[GGA-PBEsol] cubic ordered Ba0.75Sr0.25 (Pm-3m): density of states within about 0.2 eV of the Fermi level = 1.734 states/eV per atom, mean Fermi velocity = 2.253 10⁵ m/s, Drude plasma energy (mean over directions) = 2.373 eV, resistivity times mean free path, ρλ (mean over directions) = 22.75 10⁻¹⁶ Ω m²
[r²SCAN+D3(BJ)] monoclinic Sc3BiSe4Cl4 (Cm): hole mass (harmonic mean over directions) = 2.186 m_e, highest zone-centre vibration of the computed cell = 314.8 cm⁻¹, energy of mixing from BiSeCl and ScSeCl in the P63mc structure = 0.697 meV/atom
[rVV10] 1T-PdSe2 (P-3m1) (remark: without LO-TO splitting): highest zone-center phonon frequency = 210 cm-1; vs experiment: PdSe2 (orthorhombic puckered pentagonal layered, Pbca): highest zone-centre phonon = 271.5 cm⁻¹ (300 K, Raman)
[r²SCAN] orthorhombic PdIrGeSi (Cmmm): density of states within about 0.2 eV of the Fermi level = 0.340 states/eV per atom
[r²SCAN] orthorhombic Al3BP3N (Pmm2): density = 2.648 g/cm³, mean distance to the nearest neighbour = 2.130 Å, lattice constant a = 3.501 Å, lattice constant b = 3.530 Å, lattice constant c = 20.17 Å, mean distance from the N site to its 4 nearest neighbours = 1.967 Å
[r²SCAN+rVV10] tetragonal AgCoP (P4/nmm): volume = 13.8 Å³/atom
[PET-OMat-S (machine-learned potential)] ZnSm2Y (P4mm): lowest optical phonon at the zone centre (negative if imaginary) = 72.73 cm⁻¹
[GFN1-xTB (tight binding)] CuPt-ordered In0.5Al0.5P (R3m), under an applied pressure of 1 GPa: volume = 23.5 Å³/atom
[WC] cubic Ba2ScBiO6 (Fm-3m): hole mass (harmonic mean over directions) = 1.096 m_e
[rVV10] monoclinic TiTeSe4 (C2/m), lattice parameters set to ZrTeSe4 values: lowest optical phonon at the zone centre (negative if imaginary) = -92.79 cm⁻¹
[r²SCAN+SOC] orthorhombic TiAgGa (Amm2), lattice parameters set to ScAgGa values: calculated band gap = 0.00 eV
[HSE] Rb2TeI6 (Fm-3m): formation energy = -0.92 eV/atom